Na3AlH6 (P21/c): calculated and measured properties

Density
- calculated, r2SCAN meta-GGA: 1.52 g/cm³
- calculated, r2SCAN+rVV10: 1.53 g/cm³
- calculated, DFT (PBE): 1.47 g/cm³
- lab: 1.455 g/cm³

Formation energy
- calculated, DFT (PBE): -0.179 eV/atom
- calculated, r2SCAN+rVV10: -0.284 eV/atom
- calculated, r2SCAN meta-GGA: -0.265 eV/atom
- lab: -238 kJ/mol, or -0.247 eV per atom (formation enthalpy)

Highest zone-center phonon (calculated without LO-TO splitting)
- calculated, r2SCAN meta-GGA: 1590 cm⁻¹
- lab: 1556 cm⁻¹ (Raman)